Calculated properties

DFT (r2SCAN) run on O2Rb2Zn in #72 finished: mean electron effective mass = 0.34 electron masses
MACE-MPA-0 (machine-learned potential) run on CrFeV2 in #225 (remark: without LO-TO splitting) finished: highest zone-center phonon frequency = 280 cm⁻¹
hybrid DFT (HSE06) run on Al5Nb in #182 (remark: doubtful: it includes the strain energy of another functional's geometry) finished: formation energy = -0.26 eV per atom
DFT (PBEsol) run on AlPt2SrTi in #119 finished: elastic constant C33 = 165.5 GPa, elastic constant C44 = 36.07 GPa, Drude plasma energy (mean over directions) = 2.926 eV, Drude plasma energy (in the basal plane) = 3.233 eV, Drude plasma energy (along c) = 2.186 eV, resistivity times mean free path, ρλ (mean over directions) = 15.04 10⁻¹⁶ Ω m²
hybrid DFT (HSE06) run on BIn3N2P2 in #115, -1.5% (001) biaxial strain finished: volume = 16.4 Å³ per atom
optPBE-vdW run on AgCuLa2Lu4 in #107 finished: formation energy = -0.08 eV per atom
r²SCAN+D3(BJ)-ATM run on Cl2La2O6SSe in #6 (remark: doubtful) finished: hole mass (harmonic mean over directions) = 7.082 m_e
r²SCAN+SOC run on CN2Ti6Zr3 in #12 finished: volume = 15.4 Å³ per atom
hybrid DFT (HSE06) run on AuIn2 in #140 finished: density of states within about 0.2 eV of the Fermi level = 0.297 states/eV per atom
hybrid DFT (HSE06) run on Cd3Mg2SeTe4 in #160 finished: formation energy = -0.81 eV per atom
DFT-LDA run on AlB2-type scandium diboride, -1.6% (0001) biaxial strain finished: volume = 9.3 Å³ per atom [experimental value: unstrained ScB2 (P6/mmm): volume 10.08 Å³/atom (diffraction)]
PBEsol+D3 run on MgZn2S2Te in Imm2 finished: mean electron effective mass = 0.16 electron masses